Computed values

crystal  space group  system  method  result  lab value
CrCsIBr2  P4/mmm, tetragonal  -  r2SCAN+U+rVV10  volumetric mass density 4.84 g/cm^3; formation energy with respect to competing phases 40 meV atom⁻¹; total density of states (TDOS) at E_F 0.17 per eV per atom  -
U6Ni6Sb5As3  R3  -  r2SCAN+rVV10  cell volume per atom 19.6 Å^3/atom  -
ClOF  Cc, monoclinic  -  r2SCAN+rVV10  cell volume per atom 16.7 Å^3/atom  -
LiRhH  P4/mmm  -  r2SCAN  net magnetization 0.07 μB/atom  -
CuLiGe  Pnma, orthorhombic  -  r2SCAN  net magnetization 0.00 μB/atom  -
RuBa2Cl6  Fm-3m, cubic  -  HSE06  computed energy gap 3.12 eV  -
Cr2FeCl6  Pnnm, orthorhombic  -  r2SCAN+U  cell volume per atom 22.5 Å^3/atom  -
BaPt5  P6/mmm  -  r2SCAN  cell volume per atom 19.4 Å^3/atom  -
MgSi(PO4)2  C2  no spin  r2SCAN  volumetric mass density 2.40 g/cm^3; atomisation energy per atom 5.64 eV/atom  -
K2CuO3  Cmc21  -  r2SCAN  net magnetization 0.50 μB/atom  -
CoFe3Sc2  R-3m, rhombohedral  -  r2SCAN  largest local moment 2.62 μB; spontaneous magnetization 0.91 T; unsigned degree of spin polarisation at E_F 19 %  -
InMg4Ca4Na  P4/m, tetragonal  -  r2SCAN  ΔE_f -0.13 eV/atom  -
LiB3O5  C2221, orthorhombic  -  DD-r2SCANH  computed energy gap 8.80 eV  LiB3O5 (Pna21): band gap = 7.78 eV (298 K, direct)
BaBe2B2O6  P-1, triclinic  -  r2SCAN  net magnetization 0.00 μB/atom  -
TcMnO3  R3, rhombohedral  -  r2SCAN+U  cell volume per atom 11.3 Å^3/atom  -
CuIrMo2Ti4  P4/mmm, tetragonal  -  r2SCAN  net magnetization 0.00 μB/atom  -
Co5Mg2LiGe2  R-3m, rhombohedral  -  r2SCAN  ΔE_f 0.04 eV/atom  -
Na2H2F3(HF2)  P2  -  HSE06  ΔE_f -2.14 eV/atom  -
Ni2Co2GdB4  Pmmn, orthorhombic  -  r2SCAN  net magnetization 0.00 μB/atom  -
LaPbNaF6  P3, trigonal  -  HSE06  computed minimum direct band gap 6.75 eV  -
AlCaH5  C2/c, monoclinic  -  r2SCAN  cell volume per atom 10.1 Å^3/atom  AlCaH5 (P21/c): volume = 10.15 Å³/atom (diffraction)
ScCuBaSe3  Cmcm, orthorhombic  -  r2SCAN  cell volume per atom 24.1 Å^3/atom  -
RhHgF6  R-3, rhombohedral  -  r2SCAN  computed energy gap 0.37 eV  -
Ba3SrI8  I4/mmm  -  r2SCAN  volumetric mass density 4.47 g/cm^3; formation energy with respect to competing phases 24 meV atom⁻¹; atomisation energy per atom 3.53 eV/atom  -
LaMnRuO6  P312  -  r2SCAN+U  volumetric mass density 5.61 g/cm^3; formation energy with respect to competing phases -45 meV atom⁻¹  -
Ca2NiWO6  P21/c  -  r2SCAN  volumetric mass density 6.09 g/cm^3; formation energy with respect to competing phases -4 meV atom⁻¹; atomisation energy per atom 6.02 eV/atom  -
BeCaO2  P3121, trigonal  -  r2SCAN  net magnetization 0.00 μB/atom  -
AuCuRb2Cl6  I4/mmm, tetragonal  -  HSEsol  net magnetization 0.00 μB/atom  -
LiSi4C2N3  Cmc21  -  r2SCAN  ΔE_f -0.88 eV/atom  -
Ni2Mn5O12  P-1  -  PBE  formation energy with respect to competing phases 26 meV atom⁻¹; atomisation energy per atom 4.98 eV/atom  -
Lu(SO4)(OH)  Pnma  -  r2SCAN  cell volume per atom 11.4 Å^3/atom  -
ordered Na0.5Li0.5BeAs  P-3m1, trigonal  -  HSE06  computed minimum direct band gap 2.53 eV  -